{"compound": "Mg₂MoN₂F", "space_group": "P-6m2, #187", "method": "revPBE", "V/N [Å³ per atom]": 12}
{"compound": "CsRbLiInCl₆", "space_group": "F-43m, #216", "method": "DFT (PBEsol)", "V/N [Å³ per atom]": 26}
{"compound": "sphalerite-type CdSe", "method": "PBE+D3(BJ)", "V/N [Å³ per atom]": 29, "measured": "CdSe (P63mc): volume = 28.05 Å³/atom (diffraction)"}
{"compound": "NbZrO₄", "space_group": "P-4m2, #115", "system": "(001) in-plane biaxial strain of +1.2%", "method": "SevenNet-0 (machine-learned potential)", "V/N [Å³ per atom]": 12}
{"compound": "Mg₄Zn₃O₇", "space_group": "R-3m, #166", "system": "(0001) in-plane biaxial strain of +2.4%", "method": "MACE-MPA-0 (machine-learned potential)", "V/N [Å³ per atom]": 10}
{"compound": "Ta₂S₅", "space_group": "Cmmm, #65", "method": "DFT (PBE)", "V/N [Å³ per atom]": 25}
{"compound": "Ga₂SiO₅", "space_group": "Pnma, #62", "method": "MACE-MPA-0 (machine-learned potential)", "V/N [Å³ per atom]": 12}
{"compound": "TiWAl₄", "space_group": "Amm2, #38", "method": "PW91", "V/N [Å³ per atom]": 16}
{"compound": "Nb₅N₆", "space_group": "P6₃/mcm, #193", "system": "(11-20) in-plane biaxial strain of -2%", "method": "PET-MAD-S 1.6 (machine-learned potential)", "V/N [Å³ per atom]": 11, "measured": "unstrained Nb5N6 (P63/mcm): volume = 11.02 Å³/atom (diffraction)"}
{"compound": "K", "space_group": "Fm-3m, #225", "method": "DFT (PBE)", "V/N [Å³ per atom]": 74, "measured": "K (Im-3m): volume = 75.62 Å³/atom (diffraction)"}
{"compound": "FeCu₃", "space_group": "P4/mmm, #123", "system": "(001) in-plane biaxial strain of +1.2%", "method": "DFT (PBEsol)", "V/N [Å³ per atom]": 12}
{"compound": "hexagonal-diamond Ge", "method": "DFT (PBE)", "V/N [Å³ per atom]": 24, "measured": "Ge (Fd-3m): volume = 22.63 Å³/atom (298 K, diffraction)"}
{"compound": "2H-MoTe2", "space_group": "P63/mmc", "system": "at 1.5 GPa", "method": "rev-vdW-DF2", "V/N [Å³ per atom]": 24, "measured": "MoTe2 (P63/mmc) at ambient pressure: volume = 24.96 Å³/atom (diffraction)"}
{"compound": "L10 PtZn", "space_group": "P4/mmm", "system": "at 6 GPa", "method": "DFT (PBE)", "V/N [Å³ per atom]": 14, "measured": "PtZn (P4/mmm) at ambient pressure: volume = 14.40 Å³/atom (diffraction)"}
{"compound": "YGa₂N₃", "space_group": "P-3m1, #164", "method": "DFT (PBEsol)", "V/N [Å³ per atom]": 11}
{"compound": "LiNbNCl", "space_group": "P-6m2, #187", "system": "pressure: 9 GPa", "method": "PET-OMat-S (machine-learned potential)", "V/N [Å³ per atom]": 12}